Cu3AsSe4 (I-42m) | CHGNet 0.3.0 (machine-learned potential) | volume 22.0 Å³/atom
W3MoO12 (P4mm), +2% biaxial strain in the (001) plane | PET-OMat-S (machine-learned potential) | volume 14.7 Å³/atom
hexagonal TiCoGe (P-62m, no. 189), (11-20) biaxial strain, ε = +2.4% | PET-OMat-S (machine-learned potential) | volume 14.1 Å³/atom
ScHf4N5 (I4/m) | SevenNet-l3i5 (machine-learned potential) | volume 11.6 Å³/atom
orthorhombic GeScBiTe4 (Cccm, no. 66) | DFT-PBEsol | volume 30.4 Å³/atom
rhombohedral V2Mo2O11 (R-3m, no. 166) | MACE-MPA-0+D3(BJ) (machine-learned potential) | volume 15.3 Å³/atom
rhombohedral NiO (R-3m, no. 166), (11-20) biaxial strain, ε = +1.2% | DFT-PBEsol | volume 8.8 Å³/atom; vs measured: unstrained NiO (Fm-3m): volume = 9.12 Å³/atom (diffraction)
orthorhombic perovskite SrZrO3 (Pnma, no. 62) | DFT-PBEsol | volume 13.7 Å³/atom; vs measured: volume = 13.79 Å³/atom (diffraction)
tetragonal Pb2CoZnS4 (P4/mmm, no. 123), external pressure of 3 GPa | PET-OMat-S (machine-learned potential) | volume 23.9 Å³/atom
SnGeSi (P-3m1), -2.25% uniaxial strain along [11-20] | DFT-PBEsol | volume 25.1 Å³/atom
trigonal Hf2ZrNb3N6 (P3m1, no. 156) | MACE-MPA-0 (machine-learned potential) | volume 11.4 Å³/atom
SbScAl2O6 (R3) | SevenNet-0 (machine-learned potential) | volume 10.6 Å³/atom